DFT results

Task: estimate the HSE result for cubic Pt4Mg3In5 (P-43m).
Answer: DOS within ~0.4 eV of EF 0.394 states/eV per atom

Task: estimate the TPSSh result for monoclinic CaPtAs2O8 (C2/m).
Answer: computed bandgap energy 2.64 eV

Task: estimate the TASK result for tetragonal AgCuZnSiSe4 (I-4).
Answer: computed bandgap energy 1.74 eV

Task: estimate the HSE result for monoclinic RaBaSrSe3 (C2/m).
Answer: V/N 35.7 Å^3/atom

Q: What does SevenNet-l3i5 (machine-learned potential) give for Eu4O4SeS (C2/m)?
A: The Voigt–Reuss–Hill shear modulus is 34.84 GPa, the VRH Young's modulus is 89.58 GPa, the highest Gamma-point phonon wavenumber of the calculated cell is 422.9 cm⁻¹, the formation energy referenced to the P-3m1 phases of Eu2O2S and Eu2O2Se is 6.281 meV per atom, the Poisson's ratio (Hill) is 0.285 and the longitudinal sound velocity vl (polycrystalline) is 4.095 km/s.

Q: What does MGGAC give for rhombohedral Ti2Pt2GeSi (R3m)?
A: The computed bandgap energy is 1.10 eV.

Q: What does r²SCAN give for anatase-type ZrO2 (I4_1/amd) ((110)-plane biaxial strain: +2.4%)?
A: The V/N is 14.6 Å^3/atom.
In experiments on unstrained ZrO2 (P21/c), the volume is 11.74 Å³/atom (diffraction).

Q: What does r²SCAN give for rutile GeO2 (P4_2/mnm) (+2% [110] uniaxial strain, lateral dimensions fixed)?
A: The lowest zone-centre optic mode frequency (negative when imaginary) is 173.1 cm⁻¹, the mean electronic dielectric constant ε∞ is 4.069 and the directionally averaged long-wavelength refractive index is 2.017.
When unstrained GeO2 (P42/mnm) is measured, the electronic permittivity is 4.4 (along c). When unstrained GeO2 (crystalline, 6-coordinated Ge, P42/mnm) is measured, the refractive index is 2.016 (at 589 nm, mean over crystal directions if anisotropic).

Q: What does B3PW91 give for MgSiN2 (Cm)?
A: The computed bandgap energy is 4.20 eV.
In the lab, MgSiN2 (Pna21) shows a band gap of 5.6 eV (X-ray emission and absorption).

Task: estimate the GGA-PBEsol result for tetragonal Hf2ZnCu (P4/mmm).
Answer: lowest zone-centre optic mode frequency (negative when imaginary) 92.94 cm⁻¹

Q: What does PET-OMat-S+D3(BJ) (machine-learned potential) give for CdSiS3 (R-3) (remark: without LO-TO splitting)?
A: The top zone-centre optical mode is 452 cm⁻¹.

Q: What does MACE-MPA-0 (machine-learned potential) give for cubic Zr6CuAg (Pm-3) (remark: without LO-TO splitting)?
A: The top zone-centre optical mode is 180 cm⁻¹.

Q: What does GGA-PBEsol give for cubic Cd2AgSn (F-43m)?
A: The V/N is 21.5 Å^3/atom.

Task: estimate the SCAN+rVV10 result for rhombohedral PbZn3Se2Te2 (R3m).
Answer: V/N 28.2 Å^3/atom

Task: estimate the GGA-PBEsol result for tetragonal VCo3Al2 (P4/mmm) (+2.4% [001] uniaxial strain, lateral dimensions fixed).
Answer: lowest zone-centre optic mode frequency (negative when imaginary) 147.4 cm⁻¹

Task: estimate the r²SCAN result for orthorhombic Mg5SeS2Te2 (Imm2).
Answer: hole eff. mass (directional harmonic avg.) 0.571 m_0, highest Gamma-point phonon wavenumber of the calculated cell 362.1 cm⁻¹ and formation energy referenced to the Imm2 phases of Mg5Se3Te2 and Mg5S3Te2 1.101 meV per atom